Computed values

Q: What does r2SCAN give for the point defect N_{S} (site 3 of 3) in MoWS₃Te (P3m1, No. 156) (1 out of 12) (remark: doubtful: it includes the strain energy of another functional's geometry)?
A: The ΔE_sub is 1.59 eV.

Q: What does PBEsol give for ZnCd₂S₂Se (I4̄m2, No. 119)?
A: The mean atomic volume is 23.8 A^3/atom.

Task: estimate the PET-MAD-S 1.6 (machine-learned potential) result for Sr2N (R-3m).
Answer: mean atomic volume 29.3 A^3/atom

Q: What does GLLB-SC give for Sn₃GeHfSiN₈ (Pm, No. 6)?
A: The CBM effective mass is 0.26 m_e.

Q: What does PBE give for a (1 0 0) slab of Ti₄O₅ (titanium oxide) (I4/m, No. 87) (d_slab = 6.6 Å)?
A: The N(E) within ~0.2 eV of E_F is 0.399 states/eV per atom.

Task: estimate the HSE06@PBE result for orthorhombic SiP (Cmc2₁, No. 36).
Answer: computed bandgap 1.60 eV
When SiP (Cmc21) is measured, the band gap is 1.71 eV.

Task: estimate the optB88-vdW result for a (0 1 0) slab of HfTiVN₃ (hafnium titanium vanadium nitride) (Imm2, No. 44) (d_slab = 6.5 Å).
Answer: computed bandgap 0.00 eV

Task: estimate the PBEsol result for the neutral point defect Va_{H} in ε-HfH₂ (I4/mmm, No. 139) (48-atom cell, H-rich growth conditions).
Answer: formation energy 0.77 eV

Q: What does r2SCAN give for a (0 1 0) slab of YNiC₂ (yttrium nickel carbide) (Amm2, No. 38) (d_slab = 6.7 Å)?
A: The mean NN distance is 1.794 Å, the separation of the film's two opposite outermost atomic planes is 5.687 Å and the minimum atomic pair distance r_min is 1.327 Å.

Q: What does optB88-vdW give for Cd₆S₄TeSe (Cm, No. 8) (remark: doubtful: the cell and its end members may not have kept one structure)?
A: The mixing enthalpy with respect to C2/m Cd₃S₂Te and C2/m Cd₃S₂Se is 4.644 meV per atom.

Q: What does PBE give for a (112̄0) slab of LaYO₃ (lanthanum yttrium oxide) (P3m1, No. 156) (d_slab = 3.8 Å)?
A: The mean NN distance is 2.177 Å, the separation of the film's two opposite outermost atomic planes is 2.514 Å and the minimum atomic pair distance r_min is 2.142 Å.

Q: What does rev-vdW-DF2 give for the point defect Sb_{Pt} (site 4 of 4) in Pt₄S₃Se₅ (P3m1, No. 156) (1 out of 12)?
A: The a-axis length is 3.704 Å, the c-axis lattice parameter is 20.34 Å, the ⟨d⟩ from the doped site to its 6 NNs is 2.731 Å and the ΔV/V (per-atom volumes) is 2.311 %.

Task: estimate the r2SCAN result for monoclinic BiVO4 (C2/c).
Answer: computed max. energy gap near E_F 2.390 eV and computed electronic gap between occupied and empty levels 2.390 eV

Q: What does PBEsol give for a (112̄0) slab of ilmenite-type SnMgO₃ (R3̄, No. 148) (d_slab = 5.3 Å)?
A: The ionization energy is 6.88 eV.

Q: What does r2SCAN+D3(BJ) give for the point defect Br_{Te} (site 5 of 6) in InGaTe₂ (indium gallium telluride) (P3m1, No. 156) (dopant: Br, 5.56%)?
A: The computed max. energy gap near E_F is 0.494 eV and the computed electronic gap between occupied and empty levels is 0.000 eV.

Q: What does HSE06@PBE give for a (0001) slab of β-Si₃N₄ (P6₃/m, No. 176) (d_slab = 7.3 Å)?
A: The computed bandgap is 3.35 eV.
When bulk Si3N4 (amorphous) is measured, the band gap is 5.0 eV (stoichiometric).

Task: estimate the MACE-MPA-0 (machine-learned potential) result for the neutral point defect Va_{Mg} in MgGeN₂ (P3m1, No. 156) (36 atoms per supercell, pure elements as reference).
Answer: formation energy 6.76 eV

Task: estimate the LDA result for Ba₂TiSnO₆ (barium titanium tin oxide) (P4mm, No. 99).
Answer: a-axis length 5.650 Å, c-axis lattice parameter 4.066 Å, mass density 6.874 g/cm^3, mean NN distance 2.112 Å and average distance between Ba and its 12 nearest neighbours 2.843 Å

Task: estimate the r2SCAN result for the point defect In_{Ge} (site 1 of 2) in ZrHfGe₂O₈ (C2, No. 5) (1 out of 4).
Answer: ΔE_sub 2.90 eV

Q: What does PBE+D3(BJ) give for Mo₃S₄Se₂ (Cm, No. 8)?
A: The mean atomic volume is 18.2 A^3/atom.

Q: What does PW91 give for the Cu-Ga compound Cu₃Ga (P6₃/mmc, No. 194)?
A: The N(E) within ~0.2 eV of E_F is 0.295 states/eV per atom.

Task: estimate the PBEsol result for a (1 0 0) slab of Cu₂ScPS₂ (I4/mmm, No. 139) (d_slab = 5.5 Å).
Answer: E_surf 0.72 J/m²

Q: What does r2SCAN give for Li₃NaC₂O₆ (C2/m, No. 12) (remark: doubtful: it includes the strain energy of another functional's geometry)?
A: The mixing enthalpy with respect to C2/m Na₂CO₃ and C2/m Li₂CO₃ is 42.88 meV per atom.

Task: estimate the r2SCAN result for a (112̄0) slab of Mg₂PCl (P6̄m2, No. 187) (d_slab = 13.4 Å).
Answer: computed direct band gap 2.021 eV

Task: estimate the PBEsol result for a (3 1 1) slab of Rh (d_slab = 6.8 Å).
Answer: N(E) within ~0.2 eV of E_F 1.678 states/eV per atom

Task: estimate the HSE06@PBE result for BiSb₃Te₆ (Cm, No. 8).
Answer: computed max. energy gap near E_F 0.492 eV and computed electronic gap between occupied and empty levels 0.492 eV
When BiSb3Te6 (alloy, R-3m) is measured, the band gap is 0.17 eV (FTIR absorption edge).

Task: estimate the r2SCAN result for a freestanding sheet of ScBiSe₂Te (R3m, No. 160) (2-layer-thick film) (remark: doubtful: the gap is so narrow that the bands may be crossed or inverted).
Answer: computed direct band gap 0.085 eV

Q: What does PBE give for SiC (Pm, No. 6)?
A: The mass density is 3.011 g/cm^3, the mean NN distance is 1.803 Å, the a-axis length is 5.439 Å, the b is 3.056 Å, the c-axis lattice parameter is 7.984 Å and the lattice angle β of the conventional cell is 90.66 °.
As measured, SiC (hexagonal, P63mc) has a density of 3.17 g/cm³ (single crystal, specific gravity).

Task: estimate the PBEsol result for Ta substituting for Hf (site 1 of 2) in Hf3ZrO8 (P-4m2) (16.7% Ta).
Answer: total spin magnetic moment of the cell 0.960 μ_B and largest atomic spin magnetic moment 0.637 μ_B

Q: What does PBEsol give for a freestanding sheet of CdMnBr₄ (cadmium manganese bromide)?
A: The net magnetic moment μ is 0.83 μB/atom.

Task: estimate the PBE+D3(BJ) result for Ta-site vanadium in WTaS₂Se₂ (P3m1, No. 156) (1 out of 4).
Answer: N(E) within ~0.4 eV of E_F 0.321 states/eV per atom, near-E_F spin polarization -5.62 %, total spin magnetic moment of the cell 1.837 μ_B and largest atomic spin magnetic moment 0.977 μ_B

Q: What does PBEsol give for a neutral Zn vacancy in C15 HfZn2 (Fd-3m) (24-atom cell) (remark: doubtful: the average over energy may be far from the value at the Fermi level itself, and can even change the other way)?
A: The N(E) within ~0.4 eV of E_F is 0.959 states/eV per atom.